Computed values

Q: What does revPBE give for N substituting for O (site 6 of 8) in Zr2TiGeO8 in Cm (12.5% N)?
A: The net spin magnetization integrated over the cell is 1 μB and the max. atomic spin moment ms is 0.650 μB.

Task: estimate the PBEsol result for Pb substituting for Al (site 1 of 3) in LiCu3Al4O8 in C2 (1 in 8).
Answer: net spin magnetization integrated over the cell 1 μB and max. atomic spin moment ms 0.342 μB

Q: What does LDA give for Hf substituting for Mo (site 4 of 4) in TiTa3Mo4 in Cmm2 (25% Hf)?
A: The density of electronic states g(E) within roughly 0.4 eV on either side of the Fermi level is 1.057 states/eV per atom.

Task: estimate the PBEsol result for face-centered cubic Tc.
Answer: density of electronic states g(E) within roughly 0.4 eV on either side of the Fermi level 1.076 states/eV per atom, intraband plasma frequency ωp (isotropic average) 10.65 eV and bulk resistivity × MFP, directional mean 3.429 10⁻¹⁶ Ω m²

Task: estimate the PBEsol result for a (010)-oriented Al₄PAs₃ surface in Cm, No. 8 (6.0 Å slab).
Answer: surface energy per unit area 0.82 J/m²

Q: What does PBEsol give for Ti₂TaHfO₈ in C2/m, No. 12?
A: The magnetic moment is 0.08 μB per atom.

Task: estimate the PBEsol result for Rh₃Si₂ in P-3m1, No. 164.
Answer: lattice parameter along the a axis 3.968 Å and lattice constant c 5.072 Å

Q: What does PBEsol give for Ga₅P₂As₃ in Cm, No. 8?
A: The directionally averaged hole effective mass (harmonic mean) is 0.129 m_e, the isotropic shear modulus μ (Hill approximation) is 46.90 GPa and the Young's modulus (Voigt–Reuss–Hill average) is 116.5 GPa.

Task: estimate the MEAM (force field) result for CoCu5 in P2/m.
Answer: V/N 11.8 A^3/atom

Q: What does PBEsol give for SnZnCo₂ in P4/mmm, No. 123 (remark: without LO-TO splitting)?
A: The highest Γ-point phonon frequency is 227 cm^-1.

Task: estimate the rVV10 result for a 2D form of CdPbTe₂ in P6₃mc, No. 186 (1-layer slab).
Answer: calculated E_gap 0.00 eV

Q: What does PET-MAD-S 1.6 (machine-learned potential) give for Ga₇AlAs₄Sb₄ in Pm, No. 6?
A: The isotropic shear modulus μ (Hill approximation) is 34.91 GPa, the Young's modulus (Voigt–Reuss–Hill average) is 86.98 GPa, the highest zone-center phonon frequency of the computed cell is 328.9 cm^-1, the E_mix (ref. Ga₂AsSb and Al₂AsSb, both R3m) is -5.121 meV/atom, the polycrystalline Poisson's ratio ν (Hill average) is 0.246 and the Vickers hardness HV from an empirical formula is 5.271 GPa.

Task: estimate the PBE+D3(BJ) result for NiPS₃ in C2/m, No. 12 (remark: not the ground state).
Answer: lattice parameter along the a axis 5.763 Å, length of lattice vector b 9.972 Å, lattice constant c 6.454 Å, crystallographic density Dx 3.489 g/cm^3, nearest-neighbor distance averaged over all atoms 2.120 Å and angle β between the conventional lattice vectors a and c 107.4 degrees
Experiment gives it a = 5.812 Å (on the paper's own axes).

Q: What does PET-MAD-S 1.6+D3(BJ) (machine-learned potential) give for In₂TeS in Cm, No. 8?
A: The V/N is 30.6 A^3/atom.

Q: What does r2SCAN give for BaSb₂O₆ in P-31m, No. 162?
A: The E_f is -2.07 eV per atom.

Task: estimate the r2SCAN+D4 result for cadmium replacing aluminum (Cd_Al) (site 1 of 3) in Al₃GaN₄ in Pm, No. 6 (1/12 substitution) (remark: doubtful: it includes the strain energy of another functional's geometry).
Answer: energy of substitution 6.17 eV